SnO2 (C2/m)
functional: HSE
volume per atom: 14.0 Å³/atom
expt.: SnO2 (P42/mnm): volume 11.91 Å³/atom (diffraction)

InAu2ZnAl (No. 156)
functional: SevenNet-0 (machine-learned potential)
bulk elastic modulus: 85 GPa